Calculated properties

HgZnTe₂ [I4̄2d, No. 122]
functional: DFT (r2SCAN)
bulk modulus: 45 GPa

CeCmO4 [P4/mmm]
functional: DFT (r2SCAN)
bulk modulus: 183 GPa

CsGa₅Sb₆ [Pnn2, No. 34]
functional: r²SCAN+rVV10
bulk modulus: 37 GPa

HgTaHS₂ [R3m, No. 160]
functional: r²SCAN+rVV10
bulk modulus: 48 GPa

Mg₇Sn₂Bi₂ [R3̄m, No. 166]
functional: DFT (r2SCAN)
bulk modulus: 43 GPa

Cd₃Zn₅Br₁₆ [C2, No. 5]
functional: r²SCAN+rVV10
bulk modulus: 13 GPa

P2S3 [P2/c]
functional: r²SCAN+rVV10
bulk modulus: 20 GPa

GeSiAs₂ [P3m1, No. 156]
functional: r²SCAN+rVV10
bulk modulus: 36 GPa

CsGaSb4 [Pnma]
functional: r²SCAN+rVV10
bulk modulus: 26 GPa

Fe₃Al [I4/mmm, No. 139]
functional: DFT (r2SCAN)
bulk modulus: 161 GPa
experimental value: Fe3Al (Fm-3m): bulk modulus 144 GPa (single crystal, single-crystal elastic constants)

Bi₂FeScO₆ [P2₁, No. 4]
functional: r²SCAN+U
bulk modulus: 93 GPa

Sm₃O₄F [R3̄m, No. 166]
functional: DFT (r2SCAN)
bulk modulus: 141 GPa

Ba₂CdAsP [Cmc2₁, No. 36]
functional: r²SCAN+rVV10
bulk modulus: 42 GPa

MgMn(BO₃)₂ [R3̄, No. 148]
functional: r²SCAN+U
bulk modulus: 161 GPa

Tl₅AlO₄ [P2₁/c, No. 14]
functional: DFT (r2SCAN)
bulk modulus: 18 GPa

Y₂AsSe [P4/mmm, No. 123]
functional: r²SCAN+rVV10
bulk modulus: 87 GPa

Zr3Al3C5 [P63/mmc]
functional: r²SCAN+rVV10
bulk modulus: 208 GPa
experimental value: bulk modulus 202 GPa (ceramic)

SnTaS₂ [P6₃/mmc, No. 194]
functional: r²SCAN+rVV10
bulk modulus: 84 GPa

TiMo6S8 [P1]
functional: DFT (r2SCAN)
bulk modulus: 97 GPa

HgCd₂SeS₂ [Imm2, No. 44]
functional: r²SCAN+rVV10
bulk modulus: 59 GPa

MgInGa₂ [P4/mmm, No. 123]
functional: DFT (r2SCAN)
bulk modulus: 53 GPa

Ba2TiO4 [Pnma]
functional: DFT (r2SCAN)
bulk modulus: 63 GPa

Li₂NiHfO₄ [P2/c, No. 13]
functional: r²SCAN+U
bulk modulus: 128 GPa

Ni2Pt3 [C2/m]
functional: DFT (r2SCAN)
bulk modulus: 235 GPa

Bi2Ta3Te5 [I-43m]
functional: r²SCAN+rVV10
bulk modulus: 102 GPa

CdAs₂ [P2₁/c, No. 14]
functional: r²SCAN+rVV10
bulk modulus: 50 GPa

Cu3In2AlO6 [P63/mcm]
functional: r²SCAN+U
bulk modulus: 152 GPa

CaLaTi₂O₅N [Pc, No. 7]
functional: DFT (r2SCAN)
bulk modulus: 187 GPa

Cu₃GeS₄ [P4̄3m, No. 215]
functional: r²SCAN+rVV10
bulk modulus: 91 GPa

CdSn2O5 [Cmcm]
functional: r²SCAN+rVV10
bulk modulus: 157 GPa

weberite-type La₃TaO₇
functional: DFT (r2SCAN)
bulk modulus: 131 GPa

AgFeS₂ [I4̄2d, No. 122]
functional: DFT (r2SCAN)
bulk modulus: 66 GPa